Computed values

Al2PSb (R3m) (at 3 GPa) was studied in PET-MAD-S 1.6 (machine-learned potential), where its orientation-averaged phonon thermal conductivity at room temperature equals 20.86 W/m·K, its lattice thermal conductivity perpendicular to the c axis at room temperature equals 25.85 W/m·K and its average lattice thermal conductivity of the isotopically pure crystal at room temperature equals 21.02 W/m·K.
Ga2AlP2As (Imm2) (+3% biaxial strain in the (010) plane) was studied in PET-OMAD-S (machine-learned potential), where its orientation-averaged phonon thermal conductivity at room temperature equals 26.67 W/m·K and its average lattice thermal conductivity of the isotopically pure crystal at room temperature equals 27.17 W/m·K.
Within r2SCAN, MgZnO2 (P-6m2) is found to have an orientation-averaged phonon thermal conductivity at room temperature of 28.61 W/m·K, a lattice thermal conductivity perpendicular to the c axis at room temperature of 23.38 W/m·K, a c-axis lattice thermal conductivity at room temperature of 39.08 W/m·K and an average lattice thermal conductivity of the isotopically pure crystal at room temperature of 29.73 W/m·K.
stannite-type Cu2HgGeS4 was studied in PET-MAD-S 1.6 (machine-learned potential), where its orientation-averaged phonon thermal conductivity at room temperature equals 1.688 W/m·K, its lattice thermal conductivity perpendicular to the c axis at room temperature equals 1.883 W/m·K, its c-axis lattice thermal conductivity at room temperature equals 1.299 W/m·K and its average lattice thermal conductivity of the isotopically pure crystal at room temperature equals 1.700 W/m·K.
MgCd2O3 (P-3m1) (-1.5% biaxial strain in the (0001) plane) was studied in PET-OMat-S (machine-learned potential), where its orientation-averaged phonon thermal conductivity at room temperature equals 5.366 W/m·K, its lattice thermal conductivity perpendicular to the c axis at room temperature equals 5.627 W/m·K, its c-axis lattice thermal conductivity at room temperature equals 4.843 W/m·K and its average lattice thermal conductivity of the isotopically pure crystal at room temperature equals 5.441 W/m·K.
MgHgS2 (P-4m2) (at 2 GPa) was studied in PET-OMat-S (machine-learned potential), where its orientation-averaged phonon thermal conductivity at room temperature equals 2.531 W/m·K, its lattice thermal conductivity perpendicular to the c axis at room temperature equals 3.114 W/m·K, its c-axis lattice thermal conductivity at room temperature equals 1.367 W/m·K and its average lattice thermal conductivity of the isotopically pure crystal at room temperature equals 2.562 W/m·K.
AlSb (F-43m) (at 2 GPa) was studied in r2SCAN, where its orientation-averaged phonon thermal conductivity at room temperature equals 58.57 W/m·K and its average lattice thermal conductivity of the isotopically pure crystal at room temperature equals 60.41 W/m·K. Measurements on AlSb (sphalerite, F-43m) at ambient pressure find a thermal conductivity of 60 W/(m K) (300 K).
Within PET-OMat-S (machine-learned potential), GaAl3PAs3 (Amm2) (-1.5% biaxial strain in the (001) plane) is found to have an orientation-averaged phonon thermal conductivity at room temperature of 38.97 W/m·K and an average lattice thermal conductivity of the isotopically pure crystal at room temperature of 39.52 W/m·K.
Hg5S2Se3 (R3m) was studied in PBEsol (remark: doubtful: two programs disagree under PBEsol), where its orientation-averaged phonon thermal conductivity at room temperature equals 0.847 W/m·K and its average lattice thermal conductivity of the isotopically pure crystal at room temperature equals 0.850 W/m·K.
normal spinel Mg2SnO4 was studied in PBEsol, where its orientation-averaged phonon thermal conductivity at room temperature equals 25.78 W/m·K and its average lattice thermal conductivity of the isotopically pure crystal at room temperature equals 26.93 W/m·K.
Within PET-OMat-S+D3(BJ) (machine-learned potential), zinc-blende MgS is found to have an orientation-averaged phonon thermal conductivity at room temperature of 32.98 W/m·K and an average lattice thermal conductivity of the isotopically pure crystal at room temperature of 34.39 W/m·K.
Within PET-OMat-S (machine-learned potential), GeSi2 (P-3m1) (at 1 GPa) is found to have an orientation-averaged phonon thermal conductivity at room temperature of 65.44 W/m·K, a lattice thermal conductivity perpendicular to the c axis at room temperature of 71.94 W/m·K, a c-axis lattice thermal conductivity at room temperature of 52.42 W/m·K and an average lattice thermal conductivity of the isotopically pure crystal at room temperature of 75.37 W/m·K.
Ba4HfSnO8 (Cmmm) was studied in r2SCAN, where its orientation-averaged phonon thermal conductivity at room temperature equals 4.887 W/m·K and its average lattice thermal conductivity of the isotopically pure crystal at room temperature equals 4.903 W/m·K.
Within PET-OMat-S (machine-learned potential), Ge2SiN4 (Fd-3m) (+3% biaxial strain in the (111) plane) is found to have an orientation-averaged phonon thermal conductivity at room temperature of 22.26 W/m·K, a lattice thermal conductivity perpendicular to the c axis at room temperature of 20.91 W/m·K, a c-axis lattice thermal conductivity at room temperature of 24.94 W/m·K and an average lattice thermal conductivity of the isotopically pure crystal at room temperature of 23.26 W/m·K.
Zn2SnGeN4 (I-4) (+0.5% uniaxial strain along [001]) was studied in PET-OMat-S+D3(BJ) (machine-learned potential), where its orientation-averaged phonon thermal conductivity at room temperature equals 41.63 W/m·K, its lattice thermal conductivity perpendicular to the c axis at room temperature equals 41.11 W/m·K, its c-axis lattice thermal conductivity at room temperature equals 42.65 W/m·K and its average lattice thermal conductivity of the isotopically pure crystal at room temperature equals 45.28 W/m·K.
Within PBEsol, alpha-Sn is found to have an orientation-averaged phonon thermal conductivity at room temperature of 18.16 W/m·K and an average lattice thermal conductivity of the isotopically pure crystal at room temperature of 19.01 W/m·K. Experiment gives Sn (body-centered tetragonal, I41/amd) a thermal conductivity of 0.668 W/(cm K).
tetradymite-type Bi2Se2Te (at 1.5 GPa) was studied in PET-MAD-S 1.6+D3(BJ) (machine-learned potential), where its orientation-averaged phonon thermal conductivity at room temperature equals 2.536 W/m·K, its lattice thermal conductivity perpendicular to the c axis at room temperature equals 2.982 W/m·K, its c-axis lattice thermal conductivity at room temperature equals 1.643 W/m·K and its average lattice thermal conductivity of the isotopically pure crystal at room temperature equals 2.560 W/m·K. Experimentally, Bi2Se2Te (R-3m) has a thermal conductivity of 1.45 W/(m K) (n-type, conductivity 8.3e4 S/m) and a thermal conductivity of 1.45 W/(m K) (n-type).
Within r2SCAN, Zn4SeS3 (P-43m) is found to have an orientation-averaged phonon thermal conductivity at room temperature of 20.05 W/m·K and an average lattice thermal conductivity of the isotopically pure crystal at room temperature of 21.40 W/m·K.
Within PBEsol, Li2O (P4_2/mnm) (+1% biaxial strain in the (001) plane) (remark: doubtful) is found to have an orientation-averaged phonon thermal conductivity at room temperature of 19.40 W/m·K and an average lattice thermal conductivity of the isotopically pure crystal at room temperature of 20.07 W/m·K.
Within PET-OMAD-S (machine-learned potential), KMgSb (P4/nmm) is found to have an orientation-averaged phonon thermal conductivity at room temperature of 2.763 W/m·K, a lattice thermal conductivity perpendicular to the c axis at room temperature of 3.541 W/m·K, a c-axis lattice thermal conductivity at room temperature of 1.206 W/m·K and an average lattice thermal conductivity of the isotopically pure crystal at room temperature of 2.814 W/m·K.
GaAlO3 (R3m) was studied in PET-MAD-S 1.6+D3(BJ) (machine-learned potential), where its orientation-averaged phonon thermal conductivity at room temperature equals 6.162 W/m·K, its lattice thermal conductivity perpendicular to the c axis at room temperature equals 7.206 W/m·K, its c-axis lattice thermal conductivity at room temperature equals 4.072 W/m·K and its average lattice thermal conductivity of the isotopically pure crystal at room temperature equals 6.179 W/m·K.
Within PET-OMat-S (machine-learned potential), TiSi3O8 (P2/m) is found to have an orientation-averaged phonon thermal conductivity at room temperature of 22.30 W/m·K and an average lattice thermal conductivity of the isotopically pure crystal at room temperature of 22.50 W/m·K.
KLiSe (P4/nmm) was studied in PET-OMat-S (machine-learned potential), where its orientation-averaged phonon thermal conductivity at room temperature equals 2.837 W/m·K, its lattice thermal conductivity perpendicular to the c axis at room temperature equals 3.377 W/m·K, its c-axis lattice thermal conductivity at room temperature equals 1.757 W/m·K and its average lattice thermal conductivity of the isotopically pure crystal at room temperature equals 2.948 W/m·K.
Within PET-MAD-S 1.6+D3(BJ) (machine-learned potential), α-LiIO3 (at 2.5 GPa) is found to have an orientation-averaged phonon thermal conductivity at room temperature of 3.994 W/m·K, a lattice thermal conductivity perpendicular to the c axis at room temperature of 3.749 W/m·K, a c-axis lattice thermal conductivity at room temperature of 4.482 W/m·K and an average lattice thermal conductivity of the isotopically pure crystal at room temperature of 4.002 W/m·K. Measurements on LiIO3 (P63) at ambient pressure find a thermal conductivity of 1.27 W/(m K) (in the basal plane, 300 K) and a thermal conductivity of 0.65 W/(m K) (along c, 298 K).
Within PET-MAD-S 1.6 (machine-learned potential), MgCdO2 (R-3m) is found to have an orientation-averaged phonon thermal conductivity at room temperature of 8.752 W/m·K, a lattice thermal conductivity perpendicular to the c axis at room temperature of 8.682 W/m·K, a c-axis lattice thermal conductivity at room temperature of 8.890 W/m·K and an average lattice thermal conductivity of the isotopically pure crystal at room temperature of 8.962 W/m·K.
Within PET-OMat-S (machine-learned potential), Sn3SiO8 (C2/m) is found to have an orientation-averaged phonon thermal conductivity at room temperature of 14.84 W/m·K and an average lattice thermal conductivity of the isotopically pure crystal at room temperature of 15.25 W/m·K.
Be4Se3O (P-43m) was studied in PET-OMat-S (machine-learned potential), where its orientation-averaged phonon thermal conductivity at room temperature equals 27.85 W/m·K and its average lattice thermal conductivity of the isotopically pure crystal at room temperature equals 30.85 W/m·K.
Within r2SCAN, MgAgAsO4 (Cmcm) (remark: doubtful) is found to have an orientation-averaged phonon thermal conductivity at room temperature of 2.363 W/m·K and an average lattice thermal conductivity of the isotopically pure crystal at room temperature of 2.372 W/m·K.
half-Heusler YNiSb was studied in r2SCAN, where its orientation-averaged phonon thermal conductivity at room temperature equals 8.966 W/m·K and its average lattice thermal conductivity of the isotopically pure crystal at room temperature equals 9.200 W/m·K. Experiment gives it a thermal conductivity of 2.3 W/(m K) (300 K, lattice part).
Within PET-OMAD-S (machine-learned potential), Sr2SeTe (R-3m) is found to have an orientation-averaged phonon thermal conductivity at room temperature of 6.402 W/m·K, a lattice thermal conductivity perpendicular to the c axis at room temperature of 6.026 W/m·K, a c-axis lattice thermal conductivity at room temperature of 7.154 W/m·K and an average lattice thermal conductivity of the isotopically pure crystal at room temperature of 6.602 W/m·K.
Ga2AlSb3 (I-4m2) (+1.2% uniaxial strain along [100]) was studied in PET-OMat-S (machine-learned potential), where its orientation-averaged phonon thermal conductivity at room temperature equals 26.34 W/m·K, its lattice thermal conductivity perpendicular to the c axis at room temperature equals 28.34 W/m·K and its average lattice thermal conductivity of the isotopically pure crystal at room temperature equals 26.75 W/m·K.
Within PET-OMAD-S (machine-learned potential), hexagonal diamond Si is found to have an orientation-averaged phonon thermal conductivity at room temperature of 91.87 W/m·K, a lattice thermal conductivity perpendicular to the c axis at room temperature of 95.27 W/m·K, a c-axis lattice thermal conductivity at room temperature of 85.09 W/m·K and an average lattice thermal conductivity of the isotopically pure crystal at room temperature of 96.16 W/m·K. Experimentally, Si (diamond, Fd-3m) has a thermal conductivity of 1.5 W/(cm K) and a thermal conductivity of 149 W/(m K) (298 K). Experimentally, Si (fcc, Fd-3m) has a thermal conductivity of 148 W/(m K) (298 K).